- monoclinic Ca5NbO6 (No. 12): r2SCAN (remark: without LO-TO splitting) highest zone-center phonon 439 cm-1
- orthorhombic TiCu3 (No. 59), -2% uniaxial strain along [010]: PBEsol (remark: without LO-TO splitting) highest zone-center phonon 279 cm-1
- Tl2Ga2S3Te (P3m1), at 1 GPa: r²SCAN+D3(BJ) (remark: without LO-TO splitting) highest zone-center phonon 284 cm-1
- Pb5SSe3Te (I4mm), -1.5% uniaxial strain along [001]: PET-OMat-S (machine-learned potential) (remark: without LO-TO splitting) highest zone-center phonon 187 cm-1
- tetragonal ordered HgS0.5Se0.5 (No. 122): PET-OMAD-S (machine-learned potential) (remark: without LO-TO splitting) highest zone-center phonon 259 cm-1
- rhombohedral Rb3AuC4N4 (No. 161): r2SCAN (remark: without LO-TO splitting) highest zone-center phonon 2141 cm-1
- tetragonal Rh2Co4AlGa5 (No. 139): r2SCAN (remark: without LO-TO splitting) highest zone-center phonon 348 cm-1
- AuInO2 (R-3m): PBEsol (remark: without LO-TO splitting) highest zone-center phonon 624 cm-1
- cubic TiIr2Al (No. 225): PET-OMAD-S (machine-learned potential) (remark: without LO-TO splitting) highest zone-center phonon 311 cm-1
- tetragonal B2CTe (No. 122): PBEsol (remark: without LO-TO splitting) highest zone-center phonon 874 cm-1
- ferroelectric LiNbO3 (R3c), at 6 GPa: PBEsol (remark: without LO-TO splitting) highest zone-center phonon 895 cm-1 [measured: LiNbO3 (R-3) at ambient pressure: highest zone-centre phonon = 738 cm⁻¹ (powder, Raman scattering)]
- tetragonal ZnGa2SnN4 (No. 121): r2SCAN (remark: without LO-TO splitting) highest zone-center phonon 673 cm-1